{"compound": "cubic magnesia (MgO)", "space_group": "Fm-3m", "system": "-1.5% equibiaxial strain in (111)", "method": "DFT (LDA)", "volume [Å³ per atom]": 9, "experiment": "unstrained MgO (Fm-3m): volume 9.35 Å³/atom (300 K, diffraction)"}
{"compound": "tetragonal Au3Sn", "space_group": "I4/mmm", "method": "DFT (r2SCAN)", "volume [Å³ per atom]": 19}
{"compound": "hexagonal TaAsBr", "space_group": "P-6m2", "method": "PBE+D3(BJ)", "volume [Å³ per atom]": 21}
{"compound": "orthorhombic disilicon dinitride oxide (Si2N2O)", "space_group": "Cmc21", "system": "pressurized to 15 GPa", "method": "PET-OMAD-S (machine-learned potential)", "volume [Å³ per atom]": 10, "experiment": "Si2N2O (Cmc21) at ambient pressure: volume 11.81 Å³/atom (diffraction)"}
{"compound": "R8 germanium", "space_group": "R-3", "method": "DFT (PBE)", "volume [Å³ per atom]": 22, "experiment": "Ge (Fd-3m): volume 22.63 Å³/atom (diffraction)"}
{"compound": "Ta3V7Ge6", "space_group": "P-62m", "system": "+4.5% biaxial strain in the (10-10) plane", "method": "DFT (PBEsol)", "volume [Å³ per atom]": 15}
{"compound": "monoclinic SnGeSi4N8", "space_group": "Pm", "system": "-0.5% equibiaxial strain in (001)", "method": "GFN1-xTB (tight binding)", "volume [Å³ per atom]": 12}
{"compound": "rhombohedral HgY", "space_group": "R-3m", "method": "DFT (PBEsol)", "volume [Å³ per atom]": 27, "experiment": "HgY (Pm-3m): volume 24.92 Å³/atom (diffraction)"}
{"compound": "monoclinic HgCd3STe3", "space_group": "Pm", "method": "DFT (PBEsol)", "volume [Å³ per atom]": 32}
{"compound": "NaCl-type potassium bromide", "method": "TPSS", "volume [Å³ per atom]": 38, "experiment": "volume 35.94 Å³/atom (diffraction)"}
{"compound": "trigonal Nb4BCTe2", "space_group": "P-3m1", "method": "SevenNet-0 (machine-learned potential)", "volume [Å³ per atom]": 17}
{"compound": "GeSn4C", "space_group": "P3m1", "method": "DFT (r2SCAN)", "volume [Å³ per atom]": 27}
{"compound": "Ti3Al5", "space_group": "Pmmm", "system": "+1% biaxial strain in the (010) plane", "method": "PET-MAD-S 1.6 (machine-learned potential)", "volume [Å³ per atom]": 16}
{"compound": "orthorhombic BiSnMn", "space_group": "Fmmm", "method": "DFT (PBE)", "volume [Å³ per atom]": 23}
{"compound": "BaSrTi2O6", "space_group": "Fm-3m", "method": "DFT (PBEsol)", "volume [Å³ per atom]": 12}
{"compound": "orthorhombic NiPtFeMn", "space_group": "Pmm2", "system": "+3% equibiaxial strain in (010)", "method": "DFT (PBE)", "remark": "doubtful", "volume [Å³ per atom]": 13}